Calculated properties

According to r2SCAN meta-GGA, GaAl$_{3}$As$_{4}$ [I$\bar{4}$3m] has a ΔH$_{f}$ of -0.58 eV/atom.
According to HSE06 hybrid DFT, rubidium tantalate [R$\bar{3}$] has a theoretical energy gap of 6.07 eV.
According to HSE06 hybrid DFT, Mg$_{3}$MoO$_{6}$ [R$\bar{3}$] has a theoretical E$_{g}$ (direct) of 3.89 eV and a theoretical energy gap including spin-orbit interaction of 3.76 eV.
At the r2SCAN meta-GGA level, La$_{2}$Ni$_{4}$CuGe$_{3}$ [P$\bar{4}$m2] shows a crystal density of 7.85 g/cm3, an E$_{compound}$ − E$_{competing}$ phases of 2 meV atom⁻¹, a cohesive energy of 4.78 eV/atom and a Fermi-level density of states of 0.67 per eV per atom.
At the r2SCAN meta-GGA level, iron diboride [Pnma] shows an average volume per atom of 7.1 A^3/atom. Experimentally, FeB2 (P6/mmm) has a volume of 8.12 Å³/atom (diffraction).
According to r2SCAN meta-GGA, Ba$_{2}$MnO$_{4}$ [I4/mmm] has a crystal density of 6.41 g/cm3, an E$_{compound}$ − E$_{competing}$ phases of 30 meV atom⁻¹ and a cohesive energy of 5.32 eV/atom.
According to r2SCAN meta-GGA, Ga$_{7}$Al$_{24}$WN$_{32}$ [P1] has a B$_{0}$ of 206 GPa.
According to RPBE, the Y$_{4}$AsSe$_{3}$(001) surface [I4/mmm] has an adsorption energy of intact H$_{2}$O (RPBE) of -0.49 eV.
According to r2SCAN meta-GGA, half-Heusler MnPdSb has a net magnetization of 1.40 Bohr magnetons per atom. As measured, MnPdSb (F-43m) has a saturation moment per atom of 1.32 μB (C1b).
At the r2SCAN meta-GGA level, the Ag$_{2}$CdSnSeS$_{3}$(10$\bar{1}$) surface [Pc] shows a surface energy of 0.35 J/m2.
At the HSE06 hybrid DFT level, Sr$_{5}$Ca$_{3}$Si$_{4}$ [Pm] shows a theoretical E$_{g}$ (direct) of 0.83 eV and a theoretical energy gap including spin-orbit interaction of 0.83 eV.
According to r2SCAN+rVV10, Hg$_{4}$MnTe$_{4}$S [I$\bar{4}$] has a crystal density of 7.29 g/cm3, an E$_{compound}$ − E$_{competing}$ phases of 114 meV atom⁻¹ and a cohesive energy of 2.19 eV/atom.